{"compound": "NbC", "system": "(0001) film, about 9 Å thick, with Ta for the outermost Nb", "method": "DFT (PBE)", "DOS within ~0.2 eV of E_F [states/eV per atom]": 0.382}
{"compound": "tungsten niobium oxide (WNbO4)", "space_group": "Cmmm", "system": "(010) face, slab thickness = 7.0 Å", "method": "DFT (PBE)", "DOS within ~0.2 eV of E_F [states/eV per atom]": 0.519}
{"compound": "Ni2Si", "space_group": "Fm-3m", "system": "(110) surface, 16.9 Å film", "method": "DFT (PBEsol)", "DOS within ~0.2 eV of E_F [states/eV per atom]": 0.577}
{"compound": "B20 rhenium monosilicide", "method": "r²SCAN+rVV10", "DOS within ~0.2 eV of E_F [states/eV per atom]": 0.614}
{"compound": "LiAuSn", "system": "(10-10) film, about 8 Å thick", "method": "DFT (PBEsol)", "DOS within ~0.2 eV of E_F [states/eV per atom]": 0.311}
{"compound": "titanium niobium nitride (TiNbN2)", "space_group": "P-6m2", "system": "(11-20) face, slab thickness = 7.4 Å", "method": "PW91", "DOS within ~0.2 eV of E_F [states/eV per atom]": 0.754}
{"compound": "CsCl-type LiAg", "space_group": "Pm-3m", "system": "(110) surface, 4.4 Å film", "method": "DFT (PBE)", "remark": "doubtful", "DOS within ~0.2 eV of E_F [states/eV per atom]": 0.320}
{"compound": "gallium(III) telluride", "space_group": "R-3m", "method": "RPBE", "DOS within ~0.2 eV of E_F [states/eV per atom]": 0.309}
{"compound": "Heusler MnCo2Si", "space_group": "Fm-3m", "system": "(110) face, slab thickness = 3.9 Å", "method": "DFT (PBEsol)", "DOS within ~0.2 eV of E_F [states/eV per atom]": 0.903, "spin polarization near E_F [%]": 9.11, "largest local magnetic moment (spin contribution) [Bohr magnetons]": 3.143}
{"compound": "Ba-Tl compound BaTl2", "space_group": "P63/mmc", "system": "(10-11) face, slab thickness = 8.0 Å", "method": "vdW-DF-C09", "DOS within ~0.2 eV of E_F [states/eV per atom]": 0.822}
{"compound": "fluorite-type titanium hydride", "system": "(111) face, slab thickness = 10.2 Å", "method": "DFT (PBE)", "DOS within ~0.2 eV of E_F [states/eV per atom]": 0.749}
{"compound": "tantalum molybdenum selenide (TaMoSe4)", "space_group": "Cm", "method": "r²SCAN+D3(BJ)", "DOS within ~0.2 eV of E_F [states/eV per atom]": 0.504}
{"compound": "LaAu2", "space_group": "P6/mmm", "method": "DFT (PBEsol)", "DOS within ~0.2 eV of E_F [states/eV per atom]": 0.800, "average band velocity magnitude at E_F [10⁵ m/s]": 4.665}
{"compound": "Ni-Cu compound NiCu2", "space_group": "Immm", "system": "(100) face, slab thickness = 3.7 Å", "method": "DFT (PBE)", "remark": "doubtful", "DOS within ~0.2 eV of E_F [states/eV per atom]": 0.921}
{"compound": "Al-Sn compound Al3Sn", "space_group": "I4/mmm", "system": "(100) face, slab thickness = 6.4 Å", "method": "DFT (PBE)", "DOS within ~0.2 eV of E_F [states/eV per atom]": 0.440}
{"compound": "Ru-Al compound Ru2Al3", "system": "(001) slab, approximately 7 Å thick", "method": "DFT (PBE)", "remark": "doubtful", "DOS within ~0.2 eV of E_F [states/eV per atom]": 0.209}
{"compound": "molybdenum diphosphide", "space_group": "C2/m", "system": "(100) face, slab thickness = 3.7 Å", "method": "r2SCAN meta-GGA", "DOS within ~0.2 eV of E_F [states/eV per atom]": 0.620}
{"compound": "L10 FeNi", "method": "r2SCAN meta-GGA", "DOS within ~0.2 eV of E_F [states/eV per atom]": 0.554, "average band velocity magnitude at E_F [10⁵ m/s]": 5.583, "spin polarization near E_F [%]": -54.33, "largest local magnetic moment (spin contribution) [Bohr magnetons]": 2.860, "observed": "FeNi (alloy, Fm-3m): ordered moment 2.6 μB (for Fe, neutron diffuse scattering)"}
{"compound": "silver", "system": "(10-10) slab, approximately 10 Å thick", "method": "PW91", "DOS within ~0.2 eV of E_F [states/eV per atom]": 0.305}
{"compound": "tantalum selenide (Ta2Se)", "space_group": "P4/nmm", "system": "(100) face, slab thickness = 8.4 Å", "method": "rev-vdW-DF2", "DOS within ~0.2 eV of E_F [states/eV per atom]": 1.053}
{"compound": "W-Pb compound WPb2", "space_group": "P6222", "method": "AM05", "DOS within ~0.2 eV of E_F [states/eV per atom]": 0.594}
{"compound": "Ru-Ti compound RuTi", "system": "(110) slab, about 9 Å thick, with tantalum in place of the outermost titanium", "method": "DFT (PBEsol)", "DOS within ~0.2 eV of E_F [states/eV per atom]": 0.592}
{"compound": "WGeSi", "space_group": "Ibam", "system": "(100) face, slab thickness = 8.0 Å", "method": "DFT (PBEsol)", "DOS within ~0.2 eV of E_F [states/eV per atom]": 0.661}
{"compound": "TiHf2CN2", "space_group": "Imm2", "method": "r2SCAN meta-GGA", "DOS within ~0.2 eV of E_F [states/eV per atom]": 0.312}
{"compound": "niobium tungsten carbide (NbWC2)", "space_group": "P4/mmm", "system": "(110) face, slab thickness = 4.4 Å", "method": "optB86b-vdW", "DOS within ~0.2 eV of E_F [states/eV per atom]": 0.547}
{"compound": "Nb-Cu compound NbCu", "space_group": "P63/mmc", "system": "(11-20) face, slab thickness = 4.0 Å", "method": "DFT (PBEsol)", "DOS within ~0.2 eV of E_F [states/eV per atom]": 1.054}
{"compound": "Ti-Al compound TiAl2", "space_group": "Cmmm", "system": "(010) face, slab thickness = 12.1 Å", "method": "DFT (PBEsol)", "DOS within ~0.2 eV of E_F [states/eV per atom]": 0.474}
{"compound": "iron vanadium nitride (Fe2VN3)", "space_group": "P3m1", "system": "(11-20) face, slab thickness = 6.0 Å", "method": "DFT (PBE)", "DOS within ~0.2 eV of E_F [states/eV per atom]": 0.753, "spin polarization near E_F [%]": -15.28, "largest local magnetic moment (spin contribution) [Bohr magnetons]": 1.257}
{"compound": "MoTiGe2Si2", "space_group": "C2", "method": "DFT (PBE)", "DOS within ~0.2 eV of E_F [states/eV per atom]": 0.459}
{"compound": "Co-Pd compound Co3Pd", "space_group": "Pmmm", "system": "(110) face, slab thickness = 6.2 Å", "method": "DFT (PBEsol)", "DOS within ~0.2 eV of E_F [states/eV per atom]": 1.112, "spin polarization near E_F [%]": -81.26, "largest local magnetic moment (spin contribution) [Bohr magnetons]": 1.865}
{"compound": "ZrOs2", "space_group": "P63/mmc", "system": "(10-10) surface, 4.5 Å film", "method": "DFT (PBEsol)", "DOS within ~0.2 eV of E_F [states/eV per atom]": 1.253}
{"compound": "CoPd", "space_group": "R-3m", "system": "(10-10) surface, 3.9 Å film", "method": "r²SCAN+rVV10", "DOS within ~0.2 eV of E_F [states/eV per atom]": 0.700, "spin polarization near E_F [%]": -58.72, "largest local magnetic moment (spin contribution) [Bohr magnetons]": 2.230}